Simulation summary

At the HSE12 level, Au6In5Bi (R32) (+1.5% uniaxial strain along [1-100]) shows an atomic volume of 23 Å³/atom.

At the PET-OMAD-S (machine-learned potential) level, orthorhombic Al₂TaC₂ (Immm, orthorhombic) (under an applied pressure of 4.5 GPa) shows an atomic volume of 12 Å³/atom.

According to r²SCAN, Heusler NbRu₂Al has an atomic volume of 15 Å³/atom. In the lab, NbRu2Al (Fm-3m) shows a volume of 14.43 Å³/atom (diffraction).

According to MACE-MPA-0 (machine-learned potential), tetragonal Y₂NbVO₈ (I4̄m2, tetragonal) has an atomic volume of 15 Å³/atom.

According to r²SCAN, SiSn (P3m1) has an atomic volume of 27 Å³/atom.

At the r²SCAN level, orthorhombic NbNi₂ (Immm, orthorhombic) shows an atomic volume of 13 Å³/atom.

At the r²SCAN level, trigonal ScInPbBr₆ (P312, trigonal) shows an atomic volume of 36 Å³/atom.

According to GGA-PBEsol, tetragonal Mn₃Au₅ (P4/mmm, tetragonal) has an atomic volume of 16 Å³/atom.

According to PET-OMat-S (machine-learned potential), tetragonal Pt₃Ni₄Cu (I4/mmm, tetragonal) (under an applied pressure of 15 GPa) has an atomic volume of 12 Å³/atom.

According to PET-OMat-S (machine-learned potential), tetragonal Ca₂NiGa₃Al₄ (P4̄m2, tetragonal) has an atomic volume of 19 Å³/atom.

According to GGA-PBEsol, tetragonal BaPdIrSi₂ (I4̄m2, tetragonal) has an atomic volume of 20 Å³/atom.

According to MACE-MPA-0 (machine-learned potential), orthorhombic TiGe₂SiO₈ (Cmmm, orthorhombic) has an atomic volume of 9 Å³/atom.